Computed values

## Cu2HfSe3 (C2/m, monoclinic)
DFT-PBEsol results
ΔEf: -0.7 eV/atom

## HfNi4S4 (I-42m, tetragonal), (110) biaxial strain, ε∥ = +1%, ε⊥ = 0
DFT-PBEsol results
electronic DOS in a window of about ±0.2 eV centered on the Fermi energy: 0.845 states/eV per atom
strain energy per atom: 2.603 meV per atom
mean in-plane stress (negative in compression): 2.471 GPa

## Cl3HSi (P63, hexagonal), at 2 gigapascals
HSE06+D3 results
volume: 22 Å³/atom

## IrLaPSi (P4/nmm, tetragonal)
PET-OMat-S (machine-learned potential) results
volume: 20 Å³/atom

## MnSiSr (P4/nmm, tetragonal)
hybrid DFT (HSE06) results
calculated electronic band gap: 0.0 eV

## Ba4Co4Ge3Si (I4mm, tetragonal), (001)-plane biaxial strain: +1%
DFT (r2SCAN) results
volume: 27 Å³/atom

## C5H5Cl3Zr (P21/m), at 1.5 GPa
optB88-vdW results
calculated electronic band gap: 3.3 eV

## La2MoO6 (Ccce, orthorhombic)
PET-OMat-S (machine-learned potential) results
isotropic shear modulus μ (Hill approximation): 42.53 GPa
Young's modulus (Voigt–Reuss–Hill average): 110.9 GPa
isotropic Poisson ratio (VRH): 0.303
polycrystalline longitudinal sound velocity: 5.150 km/s
S-wave velocity of the polycrystalline material: 2.737 km/s
elastic-constant Debye temperature TD: 367.1 K

## F4INO (I4cm, tetragonal), at 1 gigapascals
HSE06+D3 results
calculated electronic band gap: 2.1 eV

## Al4GaN2P3 (R3m, rhombohedral), (10-10)-plane biaxial strain: +1.6%
DFT (r2SCAN) results
c lattice constant: 44.88 angstrom
D_calc: 2.978 g/cm^3
mean nearest-neighbour (NN) spacing: 2.109 angstrom
shortest center-to-vertex distance in the N coordination polyhedron: 1.880 angstrom
maximum distance from N to its first-shell neighbors: 2.167 angstrom
out-of-plane strain ε⊥ for the (10-10) orientation: -1.130 %

## silver bismuth telluride (P4/mmm, tetragonal)
PET-OMAD-S (machine-learned potential) results
ΔEf: 0.0 eV/atom

## MgYPd5AsP (P4mm)
DFT-PBEsol results
calculated electronic band gap: 0.0 eV

## C3H5N5 (P21/c, monoclinic), at 2 gigapascals
rVV10 results
volume: 8 Å³/atom
expt.: C3H5N5 (P21/c) at ambient pressure: volume 9.01 Å³/atom (298 K, diffraction)

## Mn3NbPd12 (P4/mmm, tetragonal)
DFT-PBEsol results
volume: 14 Å³/atom

## Sc2In3AlN6 (P3m1), +3.6% biaxial strain in the (0001) plane
hybrid DFT (HSE06) results
calculated electronic band gap: 2.2 eV

## CoFe2Ni9 (P4/mmm, tetragonal)
MACE-MPA-0 (machine-learned potential) results
min. optical phonon freq. at Γ (imag. as negative): 111.1 1/cm